Simulation summary

crystal & space group & case & theory & average volume per atom [Å^3/atom] & experimental value \\
\hline
Pb2SO5 & C2/m & +1% biaxial strain in the (001) plane & PW91 & 16.5 & unstrained Pb2SO5 (C2/m): volume 15.61 Å³/atom (diffraction) \\
Ga3P2As & Cc, no. 9 & - & GFN1-xTB (tight binding) & 22.9 & - \\
GeGa2Te4 & I-4m2, no. 119 & - & LDA & 26.3 & - \\
MgHgAl4O8 & F-43m, no. 216 & - & PBEsol & 10.2 & - \\
InBa2NbO6 & P4/mmm, no. 123 & at 1.5 GPa & MACE-MPA-0 (machine-learned potential) & 14.9 & - \\
CsCl-type AuY & - & - & PET-MAD-S 1.6 (machine-learned potential) & 23.3 & volume 22.54 Å³/atom (diffraction) \\
V5C2N3 & R-3m & at 8 GPa & PBEsol & 8.4 & - \\
Nb2O5 & Cmcm, no. 63 & - & CHGNet 0.3.0+D3(BJ) (machine-learned potential) & 14.6 & Nb2O5 (C2/c): volume 11.91 Å³/atom (diffraction) \\
Ba2ZrTiO6 & Fm-3m, no. 225 & - & PET-OMat-S (machine-learned potential) & 14.1 & - \\
TiMoAlC & P-3m1, no. 164 & - & r²SCAN+rVV10 & 13.4 & - \\
TaNbCN & P3m1, no. 156 & +1.2% uniaxial strain along [0001] & PBEsol & 11.0 & - \\
Ta2Al3C4 & P63/mmc, no. 194 & -1% uniaxial strain along [1-100] & r²SCAN & 11.1 & - \\
FeSi-type OsSi & - & - & SevenNet-l3i5 (machine-learned potential) & 13.8 & volume 13.22 Å³/atom (diffraction) \\
CoPtPdMn & Pmmm, no. 47 & - & MACE-MPA-0 (machine-learned potential) & 14.1 & - \\
GaAl2N3 & Cm, no. 8 & -1.5% biaxial strain in the (010) plane & PET-OMAD-S (machine-learned potential) & 10.6 & - \\
Cd3BiNAs2 & P-6m2, no. 187 & at 6 GPa & r²SCAN & 24.3 & - \\
RuCo & Pm-3m, no. 221 & - & SevenNet-l3i5 (machine-learned potential) & 12.0 & - \\
Cd3Ga2SnO8 & Cm, no. 8 & -1.2% biaxial strain in the (001) plane & SevenNet-0 (machine-learned potential) & 13.3 & - \\
Cs3SbAsBr9 & P3m1, no. 156 & - & PET-OMat-S (machine-learned potential) & 39.5 & - \\
Pb3HfTi2O9 & P4/mmm & - & PBE+U & 13.2 & - \\
InAgO & Pma2, no. 28 & +1.6% uniaxial strain along [010] & rev-vdW-DF2 & 19.1 & - \\
ScAlBN3 & P3m1, no. 156 & - & SevenNet-l3i5 (machine-learned potential) & 10.3 & - \\
Zn5Sn & R32, no. 155 & at 15 GPa & PET-OMAD-S (machine-learned potential) & 14.4 & - \\
ZrNb5CN5 & P4mm & - & PBEsol & 10.8 & - \\
SnGe3Si8 & P3m1, no. 156 & +1.2% biaxial strain in the (0001) plane & MACE-MPA-0 (machine-learned potential) & 22.7 & - \\
TaNb3C2N2 & Pm, no. 6 & - & r²SCAN & 11.2 & - \\
Ti2Si2MoC5 & R3m, no. 160 & -0.5% biaxial strain in the (10-10) plane & PET-MAD-S 1.6 (machine-learned potential) & 11.9 & - \\
Hf3ZrO8 & Amm2 & -1.6% uniaxial strain along [100] & PET-OMat-S (machine-learned potential) & 11.3 & - \\
HfSiO4 & P2, no. 3 & - & SevenNet-0 (machine-learned potential) & 17.1 & HfSiO4 (I41/amd): volume 10.73 Å³/atom (diffraction) \\
Ca4GeBr4 & P-43m, no. 215 & - & PBEsol & 34.6 & - \\
LiMgPt4 & P-6, no. 174 & - & PBEsol & 14.6 & - \\
SiGe & P3m1, no. 156 & -0.75% biaxial strain in the (0001) plane & Tersoff (force field) & 21.0 & - \\